Simulation summary

## cubic Si4Ge3C (space group P-43m), Si-site Al, 1 in 16
PBE results
unit-cell parameter a: 5.293 Å
d_avg (doped site to nearest atom): 2.080 Å
volume change per atom: 0.544 %

## 2H-molybdenum diselenide
rev-vdW-DF2 results
unit-cell parameter a: 3.303 Å
c-axis lattice parameter: 13.02 Å
lab value: a = 3.29, c = 12.9 Å (hexagonal, 298 K)

## PtMoO4 (space group Cmmm)
PBEsol results
unit-cell parameter a: 6.535 Å
unit-cell edge length b: 6.723 Å
c-axis lattice parameter: 3.012 Å

## tetragonal tungsten trioxide (space group P4/nmm)
PBE results
unit-cell parameter a: 5.366 Å
c-axis lattice parameter: 3.984 Å
ρ_calc: 6.712 g/cc
mean nearest-neighbor separation: 1.841 Å
mean interatomic distance between tungsten and its 5 nearest neighbouring atoms: 1.885 Å
lab value: a = 5.25, c = 3.915 Å (α (tetragonal), phase stable 720 to 900 C); WO3 (P21/c): density 7.13 g/cm³

## Cs2NaInCl6 (space group Fm-3m)
r2SCAN results
unit-cell parameter a: 10.55 Å
ρ_calc: 3.482 g/cc
mean nearest-neighbor separation: 2.791 Å
smallest interatomic separation: 2.528 Å
lab value: a = 10.53 Å (cubic double perovskite, 300 K, powder X-ray diffraction refinement)

## hexagonal WMo3N4 (space group P-6m2)
PBEsol results
unit-cell parameter a: 2.837 Å
c-axis lattice parameter: 11.35 Å

## hexagonal Ga2TeSe (space group P-6m2)
PBE+D3(BJ) results
unit-cell parameter a: 3.934 Å
c-axis lattice parameter: 16.29 Å

## WHfSTe3, 2D sheet
PBEsol results
unit-cell parameter a: 3.487 Å
unit-cell edge length b: 6.241 Å
distance between the outermost atomic planes: 3.840 Å

## Cd7S5Te2 (space group Cm), Bi substituting for Te (site 2 of 2), 1 in 6
LDA results
unit-cell parameter a: 7.230 Å
unit-cell edge length b: 4.174 Å
c-axis lattice parameter: 24.46 Å
average nearest-neighbor distance at the 4-coordinate dopant site: 2.755 Å
volume change per atom: 0.080 %

## rhombohedral MgIn2N2 (space group R-3m)
PBE results
unit-cell parameter a: 3.336 Å
c-axis lattice parameter: 23.29 Å
ρ_calc: 6.257 g/cc
mean nearest-neighbor separation: 2.263 Å
smallest interatomic separation: 2.247 Å

## trigonal Hf2ZrSe6 (space group P-3m1), Zr-site Ti, 1 in 4
PBE+D3(BJ) results
unit-cell parameter a: 3.706 Å
c-axis lattice parameter: 18.13 Å
average nearest-neighbor distance at the 6-coordinate dopant site: 2.587 Å
volume change per atom: -1.309 %

## trigonal InGa5N6 (space group P3m1)
PBE results
unit-cell parameter a: 3.273 Å
c-axis lattice parameter: 16.08 Å

## trigonal Pt3TeSe5 (space group P3m1), Pt-site Bi (site 2 of 3), 1 in 12
r2SCAN+D3(BJ) results
unit-cell parameter a: 3.812 Å
c-axis lattice parameter: 15.74 Å
average nearest-neighbor distance at the 6-coordinate dopant site: 2.820 Å
volume change per atom: 2.720 %

## trigonal Ti2VCN2 (space group P-3m1)
PBE results
remark: doubtful
unit-cell parameter a: 2.992 Å
c-axis lattice parameter: 7.319 Å
ρ_calc: 5.463 g/cc
mean nearest-neighbor separation: 2.107 Å
smallest interatomic separation: 2.084 Å

## WMoSTe3 (space group P-3m1)
rev-vdW-DF2 results
unit-cell parameter a: 3.444 Å
c-axis lattice parameter: 27.32 Å

## MgSn4GeO6 (space group Pmm2), F substituting for O (next to 2 Mg), 1 in 12
r2SCAN+rVV10 results
unit-cell parameter a: 3.685 Å
unit-cell edge length b: 11.16 Å
c-axis lattice parameter: 4.992 Å
average nearest-neighbor distance at the 2-coordinate dopant site: 1.889 Å
volume change per atom: 3.332 %